First-principles data

DFT (PBE) gives BaK2S2 (space group P-3m1) a formation enthalpy of -1.44 eV/atom.
PBE+U predicts that Eu₂Ru₃Ga₅ (space group Ibam) has a formation enthalpy of -0.32 eV/atom.
DFT (r2SCAN) predicts that La₃Pt₃Bi₄ (space group I4̄3d) has a formation enthalpy of -1.03 eV/atom.
revPBE gives HfCo₃B₂ (space group P6/mmm) a formation enthalpy of -0.56 eV/atom.
SevenNet-l3i5 (machine-learned potential) gives Pb₂ZrVS₆ (space group P3̄m1) a formation enthalpy of -0.79 eV/atom.
DFT (PBE) predicts that MnCoNi₆ (space group R3̄m) (remark: doubtful: it includes the strain energy of another functional's geometry) has a formation enthalpy of 0.07 eV/atom.
DFT (r2SCAN) predicts that W2S3Te (space group P3m1) (remark: doubtful: it includes the strain energy of another functional's geometry) has a formation enthalpy of -0.62 eV/atom.
optB88-vdW gives Ge₄S₂TeSe (space group Pm) (remark: doubtful: it includes the strain energy of another functional's geometry) a formation enthalpy of -0.31 eV/atom.
PET-MAD-S 1.6 (machine-learned potential) gives SnGe (space group I-4m2) a formation enthalpy of 0.29 eV/atom.
MACE-MPA-0 (machine-learned potential) predicts that ordered Hf₀.₅Ti₀.₅O₂ (space group P4/mmm) has a formation enthalpy of -3.27 eV/atom. Experimentally, Hf0.5Ti0.5O2 (orthorhombic alpha-PbO2 type, disordered, Pbcn) has a formation enthalpy of -3.513 eV/atom (powder, 298 K, oxide-melt solution calorimetry with tabulated oxide enthalpies).
DFT (r2SCAN) gives Mn₂Pd₃Ni₃ (space group P4̄m2) (remark: doubtful: it includes the strain energy of another functional's geometry) a formation enthalpy of -0.26 eV/atom.
SevenNet-0 (machine-learned potential) gives Ni₂CuInBi (space group P3m1) a formation enthalpy of 0.01 eV/atom.